Calculated properties

- Rb3Ti3O(PO4)3(P2O7) [Pca2_1, No. 29]: r2SCAN+D4 calculated bandgap energy 3.1 eV [measured: band gap = 3.54 eV (orthorhombic, UV-Vis diffuse reflectance)]